Calculated properties

Task: estimate the PBEsol result for zinc-blende InP [F-43m, #216] (+0.8% uniaxial strain along [110]).
Answer: calculated minimum direct band gap 0.524 eV
In the lab, unstrained InP (F-43m) shows a band gap of 1.35 eV (300 K).

Q: What does GLLB-SC give for GeSn2C3 [P3m1, #156]?
A: The calculated minimum direct band gap is 1.674 eV.

Q: What does HSE06 give for CaZrPbO5 [P-1, #2] (-1.2% uniaxial strain along [100])?
A: The calculated minimum direct band gap is 3.164 eV.

Q: What does HSE12 give for BaPbSe2 [R-3m, #166]?
A: The calculated minimum direct band gap is 2.488 eV.

Task: estimate the HSE06 result for MgZn2SeTe2 [Imm2, #44] (+4.5% shear strain between [100] and [010]).
Answer: calculated minimum direct band gap 2.496 eV

Task: estimate the N12-SX result for HfSi3C4 [P-4m2, #115].
Answer: calculated minimum direct band gap 1.636 eV

Task: estimate the PBEsol0 result for SiO2 [C2221].
Answer: calculated minimum direct band gap 8.235 eV
Experiment gives SiO2 (P42/mnm) an optical gap of 8.75 eV (single crystal, 290 K, optical absorption threshold).

Q: What does HSE12s give for Pb3In2O5Se [P4/mmm, #123]?
A: The calculated minimum direct band gap is 1.307 eV and the directionally averaged hole effective mass (harmonic mean) is 0.443 m_e.

Task: estimate the PBEsol result for LaBiO2S [P3m1, #156].
Answer: calculated minimum direct band gap 2.862 eV

Task: estimate the optB88-vdW result for TiZr2S3Se3 [P3m1, #156] (on the lattice of HfZr2S3Se3).
Answer: calculated minimum direct band gap 0.371 eV

Task: estimate the r2SCAN result for NaCuHgSiS4 [I-4].
Answer: calculated minimum direct band gap 0.921 eV

Task: estimate the EV93 result for MgAl2SnO6 [R3, #146].
Answer: calculated minimum direct band gap 3.913 eV

Q: What does r²SCAN+D4+SOC give for Na3Sr3AsSb2 [P-62m]?
A: The calculated minimum direct band gap is 1.503 eV.

Q: What does HISS give for beta-Y2Si2O7 (-1% biaxial strain in the (001) plane)?
A: The calculated minimum direct band gap is 7.600 eV.

Task: estimate the vdW-DF3-opt2 result for Ba2SrV2O8 [R-3m].
Answer: calculated minimum direct band gap 3.907 eV

Task: estimate the LDA result for YHf2TaO8 [I-4m2, #119] (on the lattice of YGe2TaO8).
Answer: calculated minimum direct band gap 3.388 eV

Task: estimate the DD-r²SCANH result for K2CdBr2Cl2 [C2/m, #12] (-1.5% biaxial strain in the (001) plane).
Answer: calculated minimum direct band gap 6.604 eV

Task: estimate the HSE06 result for c-BN.
Answer: calculated minimum direct band gap 10.65 eV
Experimentally, BN (hexagonal layered, P63/mmc) has a smallest direct gap of 6.36 eV (film, 300 K, photocurrent excitation spectroscopy).

Q: What does HSE06 give for Cu2GeSSe2 [Cmc21] (+2.4% biaxial strain in the (010) plane)?
A: The calculated minimum direct band gap is 0.906 eV, the strain-induced change in total energy is 8.964 meV atom⁻¹ and the mean in-plane normal stress in the tension-positive convention is 2.806 GPa.

Q: What does MGGAC give for Cs2PtF4Cl2 [I4/mmm] (+2% uniaxial strain along [001], other dimensions held)?
A: The calculated minimum direct band gap is 2.915 eV.

Q: What does TM give for HfTiS2Se2 [C2/m, #12] (remark: doubtful: the gap is so narrow that the bands may be crossed or inverted)?
A: The calculated minimum direct band gap is 0.082 eV.

Task: estimate the DD-RSH-CAM result for CsYSSe [R3m, #160] (on the lattice of CsScSSe).
Answer: calculated minimum direct band gap 3.630 eV

Task: estimate the r²SCAN+D3(BJ) result for tetradymite-type Bi2Se2Te.
Answer: calculated minimum direct band gap 0.994 eV
Measurements on Bi2Se2Te (alloy, R-3m) find a band gap of 0.25 eV (ARPES at 10-80 K).

Task: estimate the TPSS result for TiPt2Se5Te [Cm] (remark: doubtful: the gap is so narrow that the bands may be crossed or inverted).
Answer: calculated minimum direct band gap 0.239 eV